Simulation summary

CsRb3Ca4As2Sb2 [I4mm] / r²SCAN+SOC / average volume per atom: 38.7 Å³ per atom
Ga4AlN5 [I-4m2], at 4 GPa / PBEsol / calculated E$_{g}$ (direct): 2.237 eV; vs observed: Al0.2Ga0.8N (alloy, P63mc): band gap 3.81 eV (film, photoluminescence peak)
Sn$_{2}$CdPbSe$_{4}$ [P2/m, no. 10], +0.8% biaxial strain in the (001) plane / BEEF-vdW / average volume per atom: 28.5 Å³ per atom
MoTiS$_{4}$ [R3m, no. 160], on the lattice of ZrMoS4 / r²SCAN+D3(BJ) / frequency of the lowest Γ-point optical mode (negative values denote imaginary frequencies): 28.17 cm^-1
NiAgNbTa [P4mm, no. 99] / AM05 / E$_{form}$: 0.07 eV/atom
zinc dioxide [Pa$\bar{3}$, no. 205] / PBEsol / average volume per atom: 9.7 Å³ per atom
ZnPdMg [Amm2, no. 38] / HSE06 / N(E) within ~0.2 eV of E$_{F}$: 0.212 states/eV per atom
RuYCsH$_{6}$ [F$\bar{4}$3m, no. 216] / r²SCAN / ρ: 4.724 g cm⁻³ / average nearest-neighbor distance: 1.948 Å / lattice parameter a: 7.733 Å / mean bond length between the Cs site and its 12 nearest neighbours: 2.742 Å
GaInNAs [R3m, no. 160], -1% biaxial strain in the (0001) plane / MACE-MPA-0 (machine-learned potential) / E$_{strained}$ − E$_{unstrained}$: 1.392 meV per atom / mean in-plane stress (negative in compression): -1.143 GPa
Pt$_{5}$Ru [Cmmm, no. 65], on the lattice of RuIr5 / r²SCAN (remark: without LO-TO splitting) / top zone-centre optical mode: 229 cm^-1
NaCl-type gallium monotelluride, +2.25% shear strain between [001] and [110] / HSE06 / calculated E$_{gap}$: 0.00 eV; vs observed: unstrained GaTe (layered, C2/m): band gap 1.66 eV (300 K)
Rb$_{2}$SiGeH$_{6}$ [Pm, no. 6] / HSE06 / calculated E$_{gap}$: 3.02 eV
Fe$_{3}$CrZr$_{2}$ [R$\bar{3}$m, no. 166] / SOGGA (remark: not the ground state) / average volume per atom: 13.6 Å³ per atom
La3BiAs2 [Immm] / r²SCAN+SOC / average volume per atom: 32.0 Å³ per atom
Ta$_{3}$W$_{2}$ [C2/m, no. 12] / HSE06 (remark: without LO-TO splitting) / top zone-centre optical mode: 184 cm^-1
Ga$_{2}$InAgLa [Imm2, no. 44] / PBEsol / B$_{0}$: 77 GPa
Be3ZnSeTe3 [Pm], +2% biaxial strain in the (100) plane / PBEsol / average volume per atom: 22.8 Å³ per atom
hexagonal zinc telluride [P6$_{3}$mc, no. 186], +2.25% shear strain between [1-100] and [11-20] / M08-SO / calculated E$_{gap}$: 3.66 eV; vs observed: ZnTe (P63mc): band gap 2.3 eV (nanostructure, micro-photoluminescence of single nanowires at room temperature)
WMoS$_{6}$ [C2/m, no. 12] / HISS / calculated E$_{gap}$: 0.00 eV
WC-type tantalum(IV) carbide, +1.12% shear strain between [11-20] and [1-100] / PET-OMat-S (machine-learned potential) (remark: without LO-TO splitting) / top zone-centre optical mode: 492 cm^-1
Zn2SeTe [I-42d] / r²SCAN / static dielectric constant: 10.2
Al$_{2}$ZnCuY [I4mm, no. 107] / LDA / average volume per atom: 16.9 Å³ per atom
indium gallium zinc oxide [R3m, no. 160], at 10 GPa / LDA / average volume per atom: 10.8 Å³ per atom
Y2CuIn [Fm-3m] / PET-OMAD-S (machine-learned potential) / B$_{0}$: 64 GPa